DFT results

Q: What does HSE06@PBE give for SnS₂ (space group Fd-3m, no. 227) (ε_biax = +0.75% in the (001) plane)?
A: The theoretical VBM–CBM gap is 1.98 eV.
Experimentally, unstrained SnS2 (hexagonal, P-3m1) has a band gap of 2.3 eV.

Task: estimate the PBEsol result for Be12Ti (space group I4/mmm).
Answer: V/N 8.6 Å^3/atom

Q: What does PW91 give for berlinite (AlPO₄)?
A: The theoretical VBM–CBM gap is 5.91 eV.
Experiment gives AlPO4 (phase not stated) an optical gap of 8.1 eV.

Task: estimate the PBE result for TiTaNbCo₉ (space group Amm2, no. 38).
Answer: first-shell Ti bond distance (max.) 2.568 Å

Q: What does PBEsol give for LaY₃N₄ (space group Cmmm, no. 65) (ε_biax = -2% in the (001) plane)?
A: The first-shell N bond distance (max.) is 2.522 Å and the ε_⊥ (normal to the (001) plane) is 1.267 %.

Task: estimate the PET-MAD-S 1.6 (machine-learned potential) result for CuRuRhNiAl₄ (space group Pmm2, no. 25) (strained +2.25% in shear between [100] and [010]).
Answer: strain-induced change in total energy 2.593 meV atom⁻¹ and shear stress 2.872 GPa

Task: estimate the PBEsol result for Sn2Si3CGe4 (space group R3m) (at 2 GPa).
Answer: unit-cell edge length a 3.881 Å, c 48.58 Å, mass density 4.908 g/cm3, avg. NN distance r_NN 2.353 Å, d_min(Si–first shell) 2.282 Å and first-shell Si bond distance (max.) 2.385 Å

Q: What does PBE+U give for Ag₂FeF₅ (space group I4₁/amd, no. 141)?
A: The V/N is 19.0 Å^3/atom.

Q: What does r²SCAN0 give for In2GaAs3 (space group I-4m2)?
A: The theoretical E_g (direct) is 1.044 eV.

Task: estimate the r2SCAN result for RbPbI₂Br (space group Pmmm, no. 47) (under 3 GPa).
Answer: first-shell Pb bond distance (max.) 3.161 Å and volumetric strain -13.15 %

Task: estimate the GW (G0W0@PBE) result for HfSiC₂ (space group P3m1, no. 156) (strained +0.75% in shear between [1-100] and [0001]).
Answer: theoretical VBM–CBM gap 1.54 eV

Task: estimate the PET-OMAD-S (machine-learned potential) result for Ba2ZrTiO6 (space group P4mm) (-1% biaxial strain in the (001) plane).
Answer: V/N 13.6 Å^3/atom

Q: What does PBE+D3(BJ) give for In2Sb2SeTe5 (space group Cm) (remark: doubtful)?
A: The N(E) within ~0.2 eV of E_F is 0.186 states/eV per atom.

Q: What does PBEsol give for an ultrathin sheet of Ge₃BiSb₅Te₁₂?
A: The EA is 4.12 eV.

Task: estimate the r²SCAN+D3(BJ)-ATM result for fluorite-type SrCl₂ (space group Fm-3m, no. 225) (ε_biax = +2% in the (001) plane).
Answer: hole effective mass (harmonic mean over directions) 1.058 m_0, strain-induced change in total energy 5.793 meV atom⁻¹ and average in-plane stress (σ_xx + σ_yy)/2 (tensile > 0) 1.605 GPa

Q: What does PBEsol give for ordered Mg₀.₅Zn₀.₅O (space group R-3m, no. 166)?
A: The formation energy per atom is -2.08 eV per atom.

Q: What does PET-MAD-S 1.6 (machine-learned potential) give for Li₄BaN₂ (space group I4₁/amd, no. 141)?
A: The formation energy per atom is -0.52 eV per atom.

Q: What does PBEsol give for InH₃ (space group R-3c, no. 167) (in the RuH₃ lattice)?
A: The N(E) within ~0.4 eV of E_F is 0.053 states/eV per atom.

Task: estimate the SCAN result for ordered NaBr₀.₇₅Cl₀.₂₅ (space group Pm-3m, no. 221) (+2% biaxial strain in (001), no Poisson relaxation).
Answer: effective mass of electrons 0.35 m_0

Q: What does PBEsol give for MnSnBi (space group Fmmm, no. 69) (ε_biax = -2.25% in the (010) plane)?
A: The N(E) within ~0.2 eV of E_F is 0.606 states/eV per atom, the spin polarization around the Fermi energy is -12.14 % and the maximum local spin moment is 2.985 Bohr magnetons.

Task: estimate the GFN1-xTB (tight binding) result for ordered W₀.₂₅Mo₀.₇₅S₂ (space group Cm, no. 8) (uniaxially strained by +1% along [010]) (remark: doubtful: it relaxed to a cell whose proportions differ from the given one's by over 8%).
Answer: strain-induced change in total energy 0.824 meV atom⁻¹ and longitudinal stress in uniaxial tension (+) or compression (−) 1.482 GPa

Task: estimate the EAM (force field) result for Fe₅Co₂Ni₃ (space group P4/mmm, no. 123) (strained +3.38% in shear between [001] and [110]).
Answer: strain-induced change in total energy 3.962 meV atom⁻¹ and shear stress 3.319 GPa

Q: What does HSE06 give for Ba2TiPbO6 (space group Fm-3m)?
A: The theoretical E_g (direct) is 2.975 eV.

Q: What does PBE give for BaSr₂Ti₃O₉ (space group P4/mmm, no. 123)?
A: The theoretical VBM–CBM gap is 1.88 eV.

Q: What does PBE give for CoNiGeSi (space group Pm, no. 6) (uniaxially strained by +1% along [001])?
A: The N(E) within ~0.2 eV of E_F is 0.364 states/eV per atom, the strain-induced change in total energy is 0.620 meV atom⁻¹ and the longitudinal stress in uniaxial tension (+) or compression (−) is 1.620 GPa.

Q: What does PBEsol give for K4PtNiH4 (space group P4/mmm)?
A: The lowest ω_opt(Γ) (< 0 if imaginary) is 34.14 cm⁻¹.

Q: What does LDA give for ZrGeO₄ (space group I-4m2, no. 119) (ε_biax = +4.5% in the (110) plane)?
A: The V/N is 12.6 Å^3/atom.
When unstrained ZrGeO4 (I41/a) is measured, the volume is 10.41 Å³/atom (diffraction).

Q: What does PET-MAD-S 1.6 (machine-learned potential) give for LuPd3 (space group Pm-3m)?
A: The polycrystalline longitudinal sound velocity is 3.999 km s⁻¹, the shear sound speed (polycrystalline) is 2.080 km s⁻¹ and the θ_D from the mean sound velocity is 271.5 K.

Q: What does r2SCAN give for GeO₂ (space group Pccn, no. 56) (+4.5% biaxial strain in (001), no Poisson relaxation)?
A: The hole effective mass (harmonic mean over directions) is 2.939 m_0, the strain-induced change in total energy is 38.75 meV atom⁻¹ and the average in-plane stress (σ_xx + σ_yy)/2 (tensile > 0) is 8.751 GPa.

Task: estimate the SCAN result for LaPtSn (space group F-43m, no. 216) (remark: doubtful: it includes the strain energy of another functional's geometry).
Answer: formation energy per atom -1.12 eV per atom

Task: estimate the PBEsol result for GdY₃Ni₄Sb₄ (space group P-43m, no. 215).
Answer: mass density 7.677 g/cm3, avg. NN distance r_NN 2.720 Å, unit-cell edge length a 6.281 Å and average Gd-site bond length (4 nearest neighbors) 2.720 Å

Task: estimate the MACE-MPA-0 (machine-learned potential) result for SnSrTi₂O₆ (space group Fm-3m, no. 225).
Answer: Voigt–Reuss–Hill shear modulus 96.63 GPa, polycrystalline Young's modulus (Hill) 246.5 GPa, c11 311.1 GPa, c12 119.0 GPa, c44 97.05 GPa and VRH Poisson's ratio 0.276